Crystal; Symmetry; Theory; Remark; Result; experimental value
rhombohedral Li2BeOF2; R3m; PBE0; -; volume 7.6 Å³/atom; -
cubic Rb2NaCoCl6; Fm-3m; PBE; -; "density 2.97 g/cm³; energy above competing phases 8 meV/atom; cohesive energy 3.04 eV/atom"; -
UNbO4(OH)2; P21/c; r²SCAN+rVV10; -; volume 11.6 Å³/atom; -
orthorhombic KLiNiP2; Cmcm; r2SCAN; -; "density 2.92 g/cm³; energy above competing phases 54 meV/atom; cohesive energy 3.36 eV/atom"; -
hexagonal LiYTl; P63/mmc; r2SCAN; -; bulk modulus 50 GPa; -
orthorhombic Ba2Tb2(CN2)5; Cmcm; r²SCAN+rVV10; 4f levels left out; computed band gap 3.16 eV; -
orthorhombic Cs2AuBi; Cmcm; r²SCAN+rVV10; -; "density 6.55 g/cm³; energy above competing phases -34 meV/atom; cohesive energy 2.50 eV/atom"; -
orthorhombic Ba3Tm2O6; Cmcm; HSE06; -; volume 18.1 Å³/atom; -
monoclinic ZrTiSe2; P21/m; r2SCAN; -; bulk modulus 92 GPa; -
orthorhombic Rb2CuCl4; Cmce; r2SCAN; -; volume 28.6 Å³/atom; volume 28.70 Å³/atom (diffraction)
ruarsite (RuAsS); P21/c; HSE06; -; computed least direct gap 2.11 eV; -
trigonal NiPd2H; P-3m1; r2SCAN; -; formation energy 0.03 eV/atom; -
tetragonal Mg2MnH6; I4/mmm; r2SCAN; -; "largest atomic moment 0.78 μB; magnetisation 0.17 T; size of the spin polarisation at Fermi level 100 %"; -
BaHfF6; Cmme; r2SCAN; -; volume 14.9 Å³/atom; -
VCl2; Pnnm; r²SCAN+rVV10; -; formation energy -1.73 eV/atom; VCl2 (CdI2 type, P-3m1): formation enthalpy -110 kcal/mol (298 K)
rhombohedral Tl3CoF6; R-3m; r²SCAN+U; -; density 6.92 g/cm³; -
trigonal LaB9; P-3m1; r2SCAN; -; bulk modulus 162 GPa; -
monoclinic Bi2OCl2F2; C2/m; r2SCAN; -; volume 20.0 Å³/atom; -
trigonal ZnCrSe2; P3m1; r2SCAN; -; volume 21.4 Å³/atom; -
monoclinic BaCaSi2O6; C2/c; r2SCAN; -; magnetic moment 0.00 μB/atom; -
hexagonal Mn5Ge3B; P63/mcm; r2SCAN; -; volume 12.4 Å³/atom; -
rhombohedral Sr2Au3P2I; R-3m; PBE; -; "density 7.45 g/cm³; energy above competing phases 106 meV/atom; cohesive energy 3.35 eV/atom"; -
RbMnO2; Pnma; PBE; -; magnetic moment 0.00 μB/atom; -
rhombohedral GdBiI6; R-3; r²SCAN+rVV10; -; "largest atomic moment 7.01 μB; magnetisation 0.25 T; lead of parallel spins over the best other order 0.0 meV per magnetic atom"; -